Calculations on AcTlGe (space group Imma) with DFT (r2SCAN) yield a density of 9.41 g/cm^3, a decomposition energy (negative if stable) of 100 meV per atom, a cohesive energy of 3.69 eV atom⁻¹ and an electronic DOS g(EF) of 0.26 per eV per atom. With RPBE, we obtain for the (112) facet of LaPdGa3 (space group I4mm) a RPBE energy of CH4 fragments coadsorbed on neighboring sites of 1.04 eV. Calculations on the (10-12) facet of AlB2-type ThNi2 (spin-paired calculation) with DFT (PBE) yield a γ_surf of 1.4 J m⁻². With r2SCAN+rVV10, we obtain for Sc3BTe (space group Pm-3m) a formation enthalpy of -0.7 eV atom⁻¹. With hybrid DFT (HSE06), we obtain for 2H-LiNbS2 a calculated minimum direct band gap of 1.97 eV. Calculations on Ge: the Ge(001) surface with 3 O and 1 P added, structure 2a28c8 with our DFT code (PBEsol) yield an energy relative to the initial configuration of -0.62 eV. With VASP (PBE), we obtain for a 2H-BN drift region with a thickness of 20 µm and a doping level of 3.7 × 10¹⁵ cm⁻³ (remark: an upper limit) a common logarithm of the tunnelling current at the onset of breakdown of -20 A/cm². Calculations on Ba2IrGa (space group P21/m) with DFT (r2SCAN) yield a total magnetic moment per atom of 0.0 μB per atom. With r2SCAN+rVV10, we obtain for PbInF7 (space group P21/c) a total magnetic moment per atom of 0.0 μB per atom. Calculations on the (10-11) facet of RaUO4 (space group R-3m) with r2SCAN+rVV10 (remark: may be polar) yield a γ_surf of 1.6 J m⁻². Calculations on NbRh5 (space group P-62m) with DFT (PBE) yield a formation enthalpy of -0.3 eV atom⁻¹. Calculations on sodium yttrium fluoride (space group P4/nbm) with hybrid DFT (HSE06) yield a calculated minimum direct band gap of 9.34 eV. With a learned potential, on slabs that it relaxed and DFT didn't, we obtain for LaSbTe (space group I4/mmm) (face: (0 0 1)) an area-weighted surface energy of the Wulff shape (MLIP-relaxed slabs, no DFT relaxation) of 0.66 J m⁻², an area fraction of the dominant facet family in the Wulff shape (MLIP-relaxed slabs, no DFT relaxation) of 56 %, a flatness of the Wulff polyhedron based on surface slabs relaxed only with a machine-learned force field of 1.4, an elongation of the Wulff construction from slabs optimized with a machine learning interatomic potential but not with DFT of 1, a Wulff shape sphericity (MLIP-relaxed slabs, no DFT relaxation) of 0.87 and a {001} contribution to the surface area of the equilibrium crystal shape (ECS), from slabs optimized with an ML potential rather than DFT of 33 %. With VASP (PBEsol), we obtain for diamond (C) containing 10^18.5 B atoms/cm³, synthesized in 10^−1 bar of hydrogen at 1700 °C and subsequently heat-treated at 600 °C (remark: hydrogen from H2 or its compound with the anion, whichever gives it the lower chemical potential; an upper limit) a common logarithm of the compensating charge per cubic centimetre of 12. Calculations on Cs3BeF5 (space group I4/mcm) with DFT (r2SCAN) yield a total magnetic moment per atom of 0.0 μB per atom. With r2SCAN+rVV10, we obtain for strontium bromide (space group Pnma) a density of 4.02 g/cm^3, a decomposition energy (negative if stable) of 12 meV per atom and a cohesive energy of 4.05 eV atom⁻¹. In experiments on SrBr2 (P4/n), the cohesive energy is 3.83 eV per atom (heats of formation). In experiments on SrBr2 (tetragonal, P4/n), the density is 4.216 g/cm³ (298 K). With r2SCAN+rVV10, we obtain for delafossite AgScO2 (space group R-3m) an electron effective mass of 0.63 mₑ. Calculations on HfO2: polar orthorhombic HfO2 with 1 N, 1 Ti and 1 H added, and 1 Hf and 2 O removed, in charge state +2, structure 31963b with our DFT code (PBEsol) yield an energy relative to the initial configuration of -0.54 eV. With DFT (r2SCAN), we obtain for NdPt2B2C (space group I4/mmm) a density of 11.89 g/cm^3, a decomposition energy (negative if stable) of 17 meV per atom and an electronic DOS g(EF) of 0.35 per eV per atom. With DFT (r2SCAN), we obtain for the (0001) facet of K2Pt3Tl5 (space group P6/mmm) a γ_surf of 0.0 J m⁻². Calculations on anti-Ruddlesden-Popper Na4OI2 with r2SCAN+rVV10 yield a calculated bandgap of 3.0 eV. Calculations on AuAl5S8 (space group F-43m) with r2SCAN+rVV10 yield a formation enthalpy of -1.1 eV atom⁻¹. Calculations on LiBaPtGe (space group P21/m) with DFT (PBE) yield a calculated bandgap of 0.0 eV. Calculations on FeBrCl (space group P2221) with r2SCAN+rVV10 yield a total magnetic moment per atom of 0.0 μB per atom. Calculations on CaLu2O4 (space group Cmcm) with DFT (r2SCAN) yield a formation enthalpy of -3.6 eV atom⁻¹. With DFT (r2SCAN), we obtain for the (103) facet of CaNi2Si2 (space group I4/mmm) (spin-paired calculation) a work function Φ of 3.8 eV. With r2SCAN+rVV10, we obtain for Cs2CF6 (space group P-4) an energy gain upon hole self-trapping of 0.79 eV and a separation between the STH level and the top of the valence band of 2.09 eV. With DFT (r2SCAN), we obtain for YAl2Si2 (space group P-3m1) a mean atomic volume of 20 Å^3/atom. As measured, it has a volume of 20.06 Å³/atom (diffraction). With our DFT code (PBEsol), we obtain for CdTe: CdTe with 2 Cl added and 3 Te removed, in charge state +2, structure 1203f6 an energy relative to the initial configuration of -0.46 eV. Calculations on NaCuSe (space group P4/nmm) with DFT (PBE) yield a density of 4.74 g/cm^3, a decomposition energy (negative if stable) of 43 meV per atom, a cohesive energy of 3.00 eV atom⁻¹ and an electronic DOS g(EF) of 0.00 per eV per atom. Calculations on Li3MgTcO6 (space group C2) with hybrid DFT (HSE06) yield a calculated bandgap of 2.3 eV. With r2SCAN+rVV10, we obtain for SrCu2GeSe4 (space group Ama2) a formation enthalpy of -0.8 eV atom⁻¹.